DFT results

orthorhombic BaSi2, (010) in-plane biaxial strain of +0.75% | r2SCAN meta-GGA | volume: 29.8 Å³/atom; vs expt.: unstrained BaSi2 (Pnma): volume 29.03 Å³/atom (diffraction)
triclinic CuWO4 (space group #2), (001) in-plane biaxial strain of +2.4% | r2SCAN meta-GGA | volume: 11.4 Å³/atom; vs expt.: unstrained CuWO4 (P-1): volume 11.02 Å³/atom (diffraction)
alpha-AlF3 | PET-MAD-S 1.6 (machine-learned potential) | volume: 10.7 Å³/atom; vs expt.: volume 10.90 Å³/atom (diffraction)
monoclinic CuAgAl2S3Te (space group #8) | MACE-MPA-0+D3(BJ) (machine-learned potential) | volume: 21.3 Å³/atom